DFT results

[PET-OMat-S (machine-learned potential)] CaHfIrZn (space group F-43m, cubic): E_f = -0.33 eV/atom
[LDA] AlInGa4P4As2 (space group Cm, monoclinic) (remark: doubtful: it includes the strain energy of another functional's geometry): E_f = -0.36 eV/atom
[MACE-MPA-0 (machine-learned potential)] Cu4TiS4 (space group I-42m, tetragonal): E_f = -0.61 eV/atom
[PET-OMAD-S (machine-learned potential)] MnP-type VAs (space group Pnma): E_f = -0.55 eV/atom
[PET-OMat-S+D3(BJ) (machine-learned potential)] In3Ga3Se2Te4 (space group Cm, monoclinic), atomically thin sheet, 1 monolayer: E_f = -0.27 eV/atom
[LDA] ZnCd2F2Br4 (space group I4/mmm, tetragonal): E_f = -1.32 eV/atom
[LDA] Si4GeC3 (space group P3m1, trigonal): E_f = 0.04 eV/atom
[SevenNet-0 (machine-learned potential)] SrCaPt3O8 (space group R3m, rhombohedral): E_f = -1.35 eV/atom
[PET-OMAD-S (machine-learned potential)] SnGe5N8 (space group Pm, monoclinic): E_f = -0.10 eV/atom
[r2SCAN] Ta4InTe4Se4 (space group F-43m, cubic): E_f = -0.66 eV/atom
[PBE] ZnSiO3 (space group R32, rhombohedral) (remark: doubtful: it includes the strain energy of another functional's geometry): E_f = -1.99 eV/atom; vs lab value: ZnSiO3 (phase not stated): formation enthalpy -294.6 kcal/mol (298 K)
[SCAN] TiTaC2 (space group P2/m, monoclinic) (remark: doubtful: it includes the strain energy of another functional's geometry): E_f = -0.89 eV/atom
[PET-OMAD-S (machine-learned potential)] InGaS3 (space group R32, rhombohedral): E_f = -0.55 eV/atom
[LDA] SnGeBi4Se8 (space group Cm, monoclinic) (remark: doubtful: it includes the strain energy of another functional's geometry): E_f = -0.37 eV/atom
[LDA] Ba2N (space group R-3m, rhombohedral): E_f = -0.86 eV/atom
[BLYP] SnHfO3 (space group R-3, rhombohedral), atomically thin sheet, 1 monolayer (remark: doubtful: it includes the strain energy of another functional's geometry): E_f = -2.68 eV/atom
[PBEsol] FePtNi2 (space group Imma, orthorhombic): E_f = -0.12 eV/atom
[r2SCAN] Hf4PtCd (space group C2/m) (remark: doubtful: it includes the strain energy of another functional's geometry): E_f = -0.43 eV/atom
[SevenNet-l3i5 (machine-learned potential)] Be2Cd2Se3Te (space group Pmm2, orthorhombic): E_f = -0.59 eV/atom
[rev-vdW-DF2] Mn2PAsS6 (space group Cm, monoclinic), atomically thin sheet, 1 monolayer: E_f = -0.37 eV/atom
[MACE-MPA-0 (machine-learned potential)] Cd8Zn3HgS2Se10 (space group P1): E_f = -0.62 eV/atom
[TPSS] Nb3W2C2N3 (space group P3m1, trigonal): E_f = -0.74 eV/atom
[PBE+D3(BJ)] Sb4S3Te3 (space group Cm, monoclinic), atomically thin sheet, 1 monolayer: E_f = -0.17 eV/atom
[PET-MAD-S 1.6 (machine-learned potential)] ZrTe2 (space group P-3m1, trigonal) (remark: doubtful: it includes the strain energy of another functional's geometry): E_f = -1.04 eV/atom; vs lab value: formation enthalpy -294.1 kJ/mol (powder, 298.15 K, fluorine combustion calorimetry)